Simulation summary

compound	space group	case	theory	remark	computed lowest direct bandgap [eV]	expt.
InGaS2	No. 160	sheet, 3 layers	HSE06@PBE	-	1.948	-
Sb4Se5S	No. 31	sheet, 2 layers	LAK	-	1.377	-
zinc monoarsenide	No. 61	(010) facet, 7.3 Å film	HSE06@PBE	-	1.752	-
muriate of potash	-	(110) film, about 8 Å thick	GGA-PBE	-	4.131	-
GeSiN2O	No. 9	(010) facet, 8.6 Å film	GGA-PBE	-	2.293	-
chalcopyrite CuAlS2	I-42d	(110) surface, 3.8 Å film	GGA-PBEsol	-	2.939	bulk CuAlS2 (chalcopyrite, I-42d): band gap 3.49 eV
diniobium pentoxide	No. 59	(010) facet, 19.3 Å film	HSE06@PBE	-	3.930	bulk Nb2O5 (orthorhombic T-phase, Pbam): band gap 3.42 eV (powder, UV-vis spectroscopy)
Cd3SSe2	Imm2	(010) surface, 19.1 Å film	HSE06@PBE	-	1.851	-
Cd4HgSSe4	No. 160	(11-20) facet, 6.4 Å film	GGA-PBEsol	-	1.303	-
Cu2InAlO4	No. 164	(10-10) facet, 8.1 Å film	PBE+U+D3(BJ)	-	1.183	-
InGaS3	No. 8	(010) facet, 5.7 Å film	HSE06@PBE	-	2.330	bulk InGaS3 (P61): band gap 2.73 eV (imaging spectroscopic ellipsometry)
InGaNAs	No. 160	(11-20) facet, 7.2 Å film	GGA-PBEsol	-	0.463	-
hexagonal lanthanum sesquioxide	No. 164	(11-20) facet, 3.9 Å film	HSE06@PBE	-	4.417	La2O3 (C-form, Ia-3): optical gap 5.6 eV (film, onset of strong absorption, UV absorption edge)
Ge5SSe2Te2	Cm	(010) surface, 8.0 Å film	HSE	-	1.110	-
HfSnO4	No. 65	(010) facet, 10.4 Å film	GGA-PBE	-	1.312	-
Al2CTe	No. 160	(11-20) facet, 5.4 Å film	HSE	doubtful: the step to a band edge, which was taken from another method's bands, may not hold here	0.832	-